{"formula": "stishovite (silica)", "sg": "#136", "case": "(110)-oriented surface, 8.9 Å thick layer", "observed": "bulk SiO2 (P42/mnm): optical gap 8.75 eV (single crystal, 290 K, optical absorption threshold)", "xc": "HSE06@PBE", "calculated bandgap [eV]": 5.68}
{"formula": "Cd2ZnS2Se", "sg": "#44", "xc": "PBEsol", "lattice parameter along the a axis [Å]": 4.069, "unit cell dimension b [Å]": 12.16, "cell parameter along the c axis [Å]": 5.795, "mass density [g/cc]": 5.019, "mean nearest-neighbour distance [Å]": 2.410, "closest atom–atom distance [Å]": 2.318}
{"formula": "magnesium oxide(110)", "sg": "#225", "case": "10.4 Å thick layer", "observed": "bulk MgO (magnesia, Fm-3m): band gap 7.8 eV", "xc": "LDA", "calculated smallest valence-to-conduction band gap at the same k-point [eV]": 1.947}
{"formula": "Ge2BiSbSe5", "sg": "#8", "xc": "PBEsol", "mass density [g/cc]": 6.184, "mean nearest-neighbour distance [Å]": 2.659, "lattice parameter along the a axis [Å]": 12.78, "unit cell dimension b [Å]": 5.692, "cell parameter along the c axis [Å]": 9.019, "β (conventional cell) [degrees]": 134.5}
{"formula": "Pb2SeSO6", "case": "sheet", "xc": "r2SCAN", "heat of formation [eV per atom]": -1.13}
{"formula": "PtAuSn8", "sg": "C222", "case": "(010) surface, 17.6 Å film", "xc": "SevenNet-0 (machine-learned potential)", "surface energy [J m-2]": 0.17}
{"formula": "MgZn2O3", "sg": "P3m1", "case": "Au substituting for Mg (site 1 of 2), 1 in 6", "observed": "MgZn2O3 (alloy, P63mc): band gap 3.99 eV (film, optical transmission)", "xc": "r2SCAN", "calculated widest band gap in the vicinity of the Fermi level [eV]": 1.044, "calculated HOMO-LUMO gap [eV]": 0.000}
{"formula": "Bi2Se2Te", "case": "sheet", "xc": "PBE", "electron affinity χ [eV]": 4.87}
{"formula": "Ge4Si3C", "sg": "#156", "case": "Mn_Si (site 1 of 3), with 16.7% manganese", "xc": "PBEsol", "near-EF spin polarization [%]": -12.03}
{"formula": "ferroelectric lithium tantalate", "observed": "volume 10.56 Å³/atom (diffraction)", "xc": "RPBE", "average volume per atom [Å3/atom]": 11.2}
{"formula": "thortveitite-type copper pyrophosphate(110)", "case": "5.2 Å thick layer", "xc": "r2SCAN", "electron affinity χ [eV]": 6.43}
{"formula": "Si3CGe2", "sg": "P3m1", "case": "neutral Ge-on-Si antisite (next to 3 C and 1 Ge), 24-atom cell", "xc": "LDA", "average nearest-neighbor outward relaxation at the defect site [Å]": 0.135, "largest displacement of a host atom [Å]": 0.172}
{"formula": "TiTaC", "sg": "#156", "xc": "r2SCAN", "average volume per atom [Å3/atom]": 13.4}
{"formula": "LaPt2GeSi", "sg": "Pmm2", "case": "(010) surface, 10.8 Å film", "xc": "PBEsol", "mean density of states in a window of roughly ±0.2 eV centred on EF [states/eV per atom]": 0.454}
{"formula": "SnGeSiN4", "sg": "P21/m", "case": "B substituting for Ge, 25% B", "xc": "PBE", "total spin magnetic moment of the cell [Bohr magnetons]": 0.999, "maximum spin magnetic moment on a single atom [Bohr magnetons]": 0.210}
{"formula": "SnGeH", "case": "sheet, outermost H replaced by Cl", "xc": "PBE", "remark": "doubtful", "E_vac − EF [eV]": 6.23}